Computed values

In the lab, undoped Cu2CdGeSe4 (I-42m) shows a band gap of 1.29 eV (300 K). Within LC-ωPBE, Sc substituting for Cd in stannite Cu2CdGeSe4 (I-42m) (1 in 5) is found to have a calculated widest gap near the Fermi level of 4.465 eV, a calculated gap between filled and empty levels of 4.465 eV, a net spin moment of the cell of 1 μB and a largest spin moment on one atom of 0.643 μB.

The (100) facet of tetragonal W5Nb4 (I4/mmm) (14.4 Å slab) was studied in r²SCAN+D3(BJ)-ATM, where its density of states within about 0.2 eV of the Fermi level equals 0.736 states/eV per atom.

Within PET-OMAD-S (machine-learned potential), the (001) facet of monoclinic GaInZn (C2/m) (17.9 Å slab) is found to have a surface energy of 0.77 J/m².

The (110) facet of orthorhombic PbBrI (Pnma) (10.0 Å slab) was studied in HSEsol, where its calculated band gap equals 3.41 eV.

The (010) facet of monoclinic Al3Ga4Ag (C2/m) (5.8 Å slab) was studied in mBEEF, where its calculated band gap equals 0.00 eV.

Within DFT-r2SCAN, the (101) facet of tetragonal CuSr2 (I4/mcm) (12.9 Å slab) is found to have a surface energy of 0.39 J/m².

cubic ZnFe4Ti (F-43m) was studied in DFT-r2SCAN (remark: doubtful), where its density of states within about 0.4 eV of the Fermi level equals 0.763 states/eV per atom, its spin polarisation near the Fermi level equals -44.13 % and its largest spin moment on one atom equals 2.429 μB.

Within SG4, a Pd-for-Pb substitution in galena (lead sulfide) (Fm-3m) (1 out of 16) is found to have a substitution energy of 2.16 eV.